Computed values

| crystal | symmetry | case | theory | remark | result | measured |
|---|---|---|---|---|---|---|
| As₂OSeS | P1 | - | AM05 | doubtful: the cells may differ in a second way, such as a distortion that only some of them made, so their differences needn't come from the stated change | average volume per atom 22.1 Å^3/atom | - |
| CsAgBr2 | P4/nmm | - | mBEEF | - | computed Eg^dir 2.979 eV | - |
| ordered K₂S₀.₅Se₀.₅ | R3̄m | - | PET-OMAD-S+D3(BJ) (machine-learned potential) | - | shear modulus (VRH average) 9.70 GPa; Hill-averaged Young's modulus 25.32 GPa; C11 34.17 GPa; C12 15.34 GPa; C13 15.39 GPa; C33 33.47 GPa | - |
| ScInBiO2 | I4mm | +2.4% biaxial strain in the (001) plane, other dimensions held | r2SCAN | without LO-TO splitting | highest phonon wavenumber at q = 0 (without LO–TO splitting) 521 1/cm | - |
| Sr2CrO2Cl2 | I4/mmm | on the lattice of Sr2CoO2Cl2 | r²SCAN-L | - | largest atomic spin magnetic moment 3.524 μ_B | - |
| NaSrP | F-43m | - | HSE06 | - | computed energy band gap 2.32 eV | - |
| Pb₃TeSe₈ | R3̄m | - | HSE06 | doubtful: it includes the strain energy of another functional's geometry | E_f 0.02 eV/atom | - |
| SnBiSbTe₄ | R3m | - | HSE06 | - | computed Eg^dir 0.654 eV; reciprocal of the direction-averaged inverse hole effective mass 0.127 m₀ | - |
| B2 PdMn | - | - | r2SCAN | not the ground state | average volume per atom 15.1 Å^3/atom | volume = 15.63 Å³/atom (diffraction) |
| Mg₆Ca₂BaSb₆ | P3̄1m | - | PET-OMat-S (machine-learned potential) | - | bulk modulus B0 37 GPa | - |
| Y₃As₂Bi | P3̄m1 | (0001) biaxial strain, ε = -0.8% | PET-OMat-S (machine-learned potential) | - | lowest zone-center optical phonon frequency (negative if imaginary) 77.47 1/cm | - |
| Al₆CuTi | P4/mmm | - | HISS | - | density of states N(E) averaged over approximately EF ± 0.2 eV 0.415 states/eV per atom | - |
| BiFeTe | P2₁/c | - | PBE0 | - | shear modulus (VRH average) 74.27 GPa; Hill-averaged Young's modulus 176.1 GPa; Poisson's ratio νH in the Hill approximation 0.185; polycrystalline longitudinal sound velocity 4.342 km s⁻¹; polycrystalline shear wave velocity 2.698 km s⁻¹; θD from elastic constants 319.5 K | - |
| Cu₅Ge | Cmmm | at the lattice parameters of Cu₅Si | r2SCAN | - | computed energy band gap 0.00 eV | - |
| LaAcCs₂Se₂S₂ | P2/m | - | PBEsol | - | bulk modulus B0 35 GPa | - |
| Sn₂ZrHfSe₈ | P1̄ | - | r²SCAN+D3(BJ) | - | mean bond length at the Hf site for 6-fold coordination 2.683 angstrom | - |